| formula | symmetry | case | theory | mean atomic volume [A^3/atom] | experimental value |
|---|---|---|---|---|---|
| ordered Mg$_{0.4}$Cd$_{0.6}$O | I-4m2, No. 119 | at 12 GPa | PET-OMat-S (machine-learned potential) | 13.6 | - |
| cubic PbTiO3 | Pm-3m | - | vdW-DF-C09 | 12.2 | PbTiO3 (P4mm): volume = 12.62 Å³/atom (298 K, diffraction) |
| ordered Hf$_{0.5}$Zr$_{0.5}$MoSi | Pmc2$_1$, No. 26 | +0.8% biaxial strain in the (001) plane | PET-OMat-S (machine-learned potential) | 17.0 | - |
| BiTeBr | Pnma, No. 62 | - | CHGNet 0.3.0+D3(BJ) (machine-learned potential) | 32.0 | - |
| Na4CuPdF8 | P-1 | +1.6% biaxial strain in the (100) plane | PBEsol | 13.0 | - |
| NbMnB | P-62m, No. 189 | - | PBEsol | 10.9 | - |
| Ce$_2$YScO$_6$ | P3m1, No. 156 | at 8 GPa | PBEsol | 12.8 | - |
| ordered InTe$_{0.5}$S$_{0.5}$ | R-3m, No. 166 | - | r2SCAN | 26.2 | - |
| Ca$_2$Ge | P6$_3$/mmc, No. 194 | at 4 GPa | PET-MAD-S 1.6 (machine-learned potential) | 24.2 | Ca2Ge (P63mc) at ambient pressure: volume = 31.39 Å³/atom (diffraction) |
| rock-salt CsCl | - | - | PBEsol | 41.0 | volume = 43.24 Å³/atom (diffraction) |
| HfTiVN$_3$ | P3m1, No. 156 | +0.8% biaxial strain in the (11-20) plane | SevenNet-l3i5 (machine-learned potential) | 10.0 | - |
| ZrW$_3$O$_8$ | P1, No. 1 | - | PBEsol | 10.5 | - |